Calculated properties

DFT-HSE06 predicts that monoclinic PbCd2SSe2 (Cm, no. 8) has a theoretical minimum direct band gap of 2.554 eV.
PET-OMat-S+D3(BJ) (machine-learned potential) predicts that orthorhombic Zr2I5Br (Amm2, no. 38) has a bulk modulus B of 15 GPa.
DFT (LDA) gives hexagonal KBaGeO3F (P-6m2, no. 187) a theoretical minimum direct band gap of 2.742 eV.
DFT (LDA) predicts that orthorhombic RuZr2N (Immm, no. 71) has a D(E) averaged from about 0.2 eV below to about 0.2 eV above EF of 0.975 states/eV per atom and an average Fermi velocity of 2.528 10⁵ m/s.
DFT-r2SCAN gives monoclinic AuAl (P21/m, no. 11) (uniaxially strained by +1.5% along [001]) a lattice parameter a of 6.355 Å, a b of 3.310 Å, a c-axis lattice parameter of 6.537 Å, a D_calc of 10.83 g/cm^3, a ⟨dNN⟩ of 2.601 Å and a minimum first-shell distance around Au of 2.591 Å. In experiments on unstrained AuAl (distorted MnP (B31) type, P21/m), the density is 11 g/cm³ (X-ray density, Guinier X-ray diffraction).
MS-B86bl predicts that cubic Sr2CoPO6 (Fm-3m, no. 225) has a magnetic moment of 0.40 μ_B/atom.
DFT (LDA) gives orthorhombic AgF2 (Cmce, no. 64) ((010)-plane biaxial strain: +1%) a theoretical band gap of 0.00 eV. As measured, unstrained AgF2 (alpha-AgF2, Pbca) has a band gap of 2.2 eV (ceramic, spectroscopic ellipsometry).
r2SCAN+D3(BJ)-ATM gives triclinic C4H6N2O4 (P-1, no. 2) (under 2 GPa pressure) a me* of 4.42 m_0.
DFT-HSE06 gives tetragonal MnNi2In3 (P4/mmm, no. 123) (under 3 GPa pressure) a magnetic moment of 0.00 μ_B/atom.
evGW@r2SCAN predicts that orthorhombic Sn2SeTe (Pmn21, no. 31) (uniaxially strained by +1.6% along [100]) has a theoretical band gap of 0.79 eV.
r2SCAN+D4 predicts that triclinic C6H2B2Cl2O4 (P-1, no. 2) (under 2 GPa pressure) (remark: doubtful) has a direction-averaged hole mass mh (harmonic mean) of 1.483 m_0.
DFT-HSE06 gives V3B2 (P4/mbm) (-0.8% biaxial strain in the (001) plane) a theoretical band gap of 0.00 eV. As measured, unstrained V3B2 (P4/mbm) has a band gap of 0 eV (metallic, no gap).